Calculated properties

## tetragonal Ca₂Cu₆P₅ (space group No. 139), (001) in-plane biaxial strain of -1%
DFT-PBE results
remark: doubtful
mean in-plane stress, positive in tension: -1.626 GPa

## rhombohedral Hf₈C₅ (space group No. 166), at the lattice parameters of Ti₈C₅
DFT-PBE results
remark: doubtful: the average over energy may be far from the value at the Fermi level itself, and can even change the other way
density of states within about 0.4 eV of the Fermi level: 0.360 states/eV per atom

## orthorhombic Ta₂TiVO₈ (space group No. 44)
PW91 results
remark: doubtful: it includes the strain energy of another functional's geometry
formation energy: -2.81 eV/atom

## hexagonal Co₂InAlO₅ (space group No. 194)
DFT (r2SCAN) results
net magnetic moment: 0.00 μB/atom

## B2 ruthenium monosilicide
AM05 results
density of states within about 0.2 eV of the Fermi level: 0.126 states/eV per atom

## 3C-SiC (space group F-43m), -2.4% uniaxial strain along [001]
GFN1-xTB (tight binding) results
energy relative to the unstrained cell: 4.944 meV/atom
uniaxial stress, positive in tension: -5.753 GPa

## SnO (tin monoxide), sheet, under an in-plane biaxial strain of +1%
DFT-PBEsol results
ionization energy: 5.45 eV

## ScYAl2O6 (space group P-3m1)
SevenNet-0 (machine-learned potential) results
lowest optical phonon at the zone centre (negative if imaginary): 120.0 cm⁻¹

## h-boron nitride, shear strain of +2.25% between the [112̄0] and [11̄00] directions
rev-vdW-DF2 results
energy relative to the unstrained cell: 4.827 meV/atom
shear stress: 7.695 GPa

## Ge₂BiSb₃Te₈, sheet, under an in-plane biaxial strain of +1.5%
DFT (r2SCAN) results
remark: doubtful
electron affinity: 4.39 eV

## Hg4SeTe2S (space group Aem2)
DFT-PBEsol results
lattice constant a: 8.876 Å
lattice constant b: 8.851 Å
lattice constant c: 12.52 Å
density: 7.895 g/cm³
mean distance to the nearest neighbour: 2.648 Å
shortest distance from Te to its first shell of neighbours: 2.806 Å

## hexagonal MnB₂ (manganese diboride) (space group No. 191)
SevenNet-l3i5 (machine-learned potential) results
remark: not the ground state
volume: 7.5 Å³/atom
experiment: volume = 7.93 Å³/atom (diffraction)

## orthorhombic Co₅Pd (space group No. 38), (001) in-plane biaxial strain of +1.5%
DFT-PBEsol results
remark: doubtful
energy relative to the unstrained cell: 6.086 meV/atom

## monoclinic GaAlO₃, under uniaxial strain of -1.6% in the [100] direction
HSEsol results
theoretical band gap: 5.20 eV
experiment: GaAlO3 (alloy, R-3c): band gap = 6.45 eV (film, XPS energy-loss onset)

## tetragonal MgFe₃Se₄ (space group No. 115), ferromagnetic
DFT (r2SCAN) results
density of states within about 0.4 eV of the Fermi level: 0.725 states/eV per atom
spin polarisation near the Fermi level: -43.29 %
largest spin moment on one atom: 3.331 μB

## Cs2S3 (space group Cmc21)
DFT-PBEsol results
volume: 33.1 Å³/atom
experiment: volume = 34.21 Å³/atom (diffraction)

## LiBiTeO6 (space group Imma), +0.5% biaxial strain in the (001) plane
PET-OMat-S+D3(BJ) (machine-learned potential) results
energy relative to the unstrained cell: 0.459 meV/atom
mean in-plane stress, positive in tension: 0.901 GPa

## orthorhombic InGaAsSb (space group No. 25), (100) in-plane biaxial strain of +2.4%
DFT (r2SCAN) results
energy relative to the unstrained cell: 11.87 meV/atom
mean in-plane stress, positive in tension: 2.679 GPa

## rhombohedral AgBiO₂ (space group No. 166)
DFT (r2SCAN) results
elastic constant C33: 205.6 GPa
elastic constant C44: 7.43 GPa
Poisson's ratio (Hill average): 0.410

## orthorhombic Ge₈S₂Se₃Te₃ (space group No. 25)
DFT-PBE results
volume: 24.6 Å³/atom

## monoclinic CdAlS₂Cl (space group No. 10), at 3 gigapascals
PBEsol+D3(BJ) results
hole mass (harmonic mean over directions): 0.966 m_e

## tetragonal FeCoPt₂ (space group No. 119)
DFT-PBE results
density of states within about 0.2 eV of the Fermi level: 0.898 states/eV per atom
mean Fermi velocity: 2.811 10⁵ m/s
spin polarisation near the Fermi level: -54.74 %
largest spin moment on one atom: 2.957 μB
Drude plasma energy (mean over directions): 4.951 eV
Drude plasma energy (in the basal plane): 4.812 eV

## hexagonal TaV₄WC₆ (space group No. 174)
DFT-PBEsol results
density of states within about 0.4 eV of the Fermi level: 0.841 states/eV per atom

## half-Heusler NbFeBi (space group F-43m)
r2SCAN+rVV10 results
theoretical smallest direct gap: 1.538 eV